Simulation summary

LDA gives Co2Ga3Mg2 in C2/m, monoclinic ((001) biaxial strain, ε = +2%) a density of states N(E) averaged over approximately EF ± 0.2 eV of 0.598 states/eV per atom. MACE-MPA-0 (machine-learned potential) predicts that MnHfF6 in R-3 (remark: doubtful) has a lowest optical phonon frequency at Γ (imaginary shown as negative) of 28.98 cm^-1. r2SCAN gives delafossite AgInO2 in R-3m, rhombohedral ([1-100]–[11-20] shear strain: +3.38%) (remark: doubtful) a hole effective mass mh* harmonically averaged over directions of 0.855 m_e. SevenNet-l3i5 (machine-learned potential) gives Zr3HfAl2C2 in P-3m1 a C44 of 67.70 GPa, a νH of 0.287, a longitudinal wave speed cL in a polycrystal of 5.713 km s⁻¹, a transverse elastic wave velocity in the polycrystal of 3.123 km s⁻¹ and a θD from elastic constants of 400.4 K. Experimentally, unstrained Ca2GeO4 (Pnma) has a volume of 14.46 Å³/atom (295 K, diffraction). HSE06 gives K2NiF4-type Ca2GeO4 in I4/mmm, tetragonal (uniaxial strain ∥ [110]: +1%) an atomic volume of 12 Å3/atom. r2SCAN predicts that In3Al4AsBi6 in R3m (+0.8% uniaxial strain along [0001]) has an average transverse strain of -0.175 %. HSE06+D3 gives Mo2W2S7Te in P3m1 (+0.8% uniaxial strain along [11-20]) a lattice parameter a of 3.181 angstrom, a lattice parameter c of 25.46 angstrom, a mass per unit volume of 6.751 g/cm³, an average distance from each atom to its closest neighbor of 2.413 angstrom, a min. Mo–1NN distance of 2.373 angstrom and a longest Mo–X distance (X = first-shell neighbor) of 2.673 angstrom. rev-vdW-DF2 gives HfS4Sn in C2/m, monoclinic ((100) biaxial strain, ε = -3%) a ΔE vs. the undeformed cell of 19.56 meV per atom, a mean in-plane normal stress in the tension-positive convention of -4.742 GPa and a density of states N(E) averaged over approximately EF ± 0.2 eV of 0.088 states/eV per atom. r2SCAN gives Ir10NbTa in C2/m, monoclinic a heat of formation of -0.4 eV/atom. r2SCAN+SOC predicts that Si5Zn in Cmmm, orthorhombic (remark: doubtful: it includes the strain energy of another functional's geometry) has a heat of formation of 0.7 eV/atom. PBEsol gives BiLa in P4/mmm, tetragonal (P = 3 GPa) an atomic volume of 29 Å3/atom. HSE06 gives Hf3VCo4 in P4/mmm (-2% biaxial strain in the (001) plane) a density of states N(E) averaged over approximately EF ± 0.2 eV of 0.298 states/eV per atom, a spin polarization around the Fermi energy of 47.88 % and a largest atomic spin magnetic moment of 1.691 Bohr magnetons. r2SCAN+D3(BJ) predicts that Cl2O2Te in P4/mmm, tetragonal has a median ħω of optical transitions of 8.087 eV. OFR2 gives C8H8N2O2 in C2/c, monoclinic (P = 1.5 GPa) a hole effective mass mh* harmonically averaged over directions of 3.016 m_e. In experiments on unstrained Fe0.6Ni0.4 (alloy, Fm-3m), the ordered moment is 2.44 μB (polycrystal, for Fe, 298 K, disordered, neutron scattering). optB88-vdW+SOC predicts that Fe3Ni2 in P-3m1, trigonal (at the lattice parameters of Al3Ni2) has a density of states N(E) averaged over approximately EF ± 0.2 eV of 1.161 states/eV per atom, a largest atomic spin magnetic moment of 2.809 Bohr magnetons and a largest orbital moment magnitude on any atom of 0.078 Bohr magnetons. AM05 predicts that AlFe2Rh2SiTi2 in P-4m2, tetragonal has a density of states N(E) averaged over approximately EF ± 0.2 eV of 0.632 states/eV per atom, a spin polarization around the Fermi energy of 41.22 % and a largest atomic spin magnetic moment of 0.424 Bohr magnetons. LDA gives MnB4 in Immm (spins up-up-down) a density of states N(E) averaged over approximately EF ± 0.4 eV of 0.219 states/eV per atom, a spin polarization around the Fermi energy of 2.65 %, a largest atomic spin magnetic moment of 0.516 Bohr magnetons and an energy relative to the solution from a ferromagnetic initial guess of -3.419 meV per Mn atom. CHGNet 0.3.0 (machine-learned potential) gives Se3Y2 in P-3m1, trigonal ([1-100]–[0001] shear strain: +2.25%) a ΔE vs. the undeformed cell of 0.834 meV per atom and a shear stress of 0.452 GPa. PET-OMat-S (machine-learned potential) gives HfPd8 in I4/mmm (+3% uniaxial strain along [001]) an atomic volume of 16 Å3/atom. LDA predicts that B2CdO4 in I4/m, tetragonal has an electron band mass of 0.58 m_e. PBEsol+D3(BJ) predicts that C2H2N6O4 in P2_1/c, monoclinic (P = 4 GPa) has a calculated bandgap of 2.9 eV. LDA gives C5Si3TaTi in P3m1, trigonal (remark: doubtful: it includes the strain energy of another functional's geometry) a heat of formation of -0.1 eV/atom. PBEsol gives Co3MnNi3Pt in Amm2, orthorhombic a density of states N(E) averaged over approximately EF ± 0.2 eV of 1.234 states/eV per atom, a spin polarization around the Fermi energy of -32.03 % and a largest atomic spin magnetic moment of 2.905 Bohr magnetons. PBEsol predicts that IrNi in Pm-3m has a density of states N(E) averaged over approximately EF ± 0.2 eV of 1.192 states/eV per atom and a ⟨vF⟩ of 3.948 10⁵ m/s. PBEsol gives CoCu11 in C2/m, monoclinic ((010) biaxial strain, ε = +1.5%) a magnetization M of 0.1 μB/atom. PBEsol predicts that Mn4Ru8SbAs3 in Pm-3m (-0.75% uniaxial strain along [001]) has a mass per unit volume of 10.53 g/cm³, an average distance from each atom to its closest neighbor of 2.571 angstrom, a min. Ru–1NN distance of 2.541 angstrom, a longest Ru–X distance (X = first-shell neighbor) of 3.085 angstrom and an average transverse strain of 0.261 %. optB86b-vdW+U+SOC gives hexagonal Gd2O3 in P-3m1, trigonal ((10-10) biaxial strain, ε = +1%) a magnetization M of 2.8 μB/atom. LDA gives Hf2N4VZr in Pmmm, orthorhombic (P = 6 GPa) a magnetization M of 0.0 μB/atom. MACE-MPA-0+D3(BJ) (machine-learned potential) predicts that Sb6S2Te7 in C2/m has an arithmetic mean of the Voigt and Reuss shear moduli of 16.13 GPa, a modulus of elasticity (Hill average) of 41.92 GPa, a νH of 0.299, a longitudinal wave speed cL in a polycrystal of 2.993 km s⁻¹, a transverse elastic wave velocity in the polycrystal of 1.602 km s⁻¹ and a θD from elastic constants of 171.9 K. r2SCAN gives Ga3PtY4 in Imm2, orthorhombic an atomic volume of 23 Å3/atom. LDA gives CuPPd5 in P4/mmm, tetragonal a heat of formation of -0.3 eV/atom. PBEsol predicts that HfS7SeSn3 in R3m, rhombohedral has a heat of formation of -0.7 eV/atom.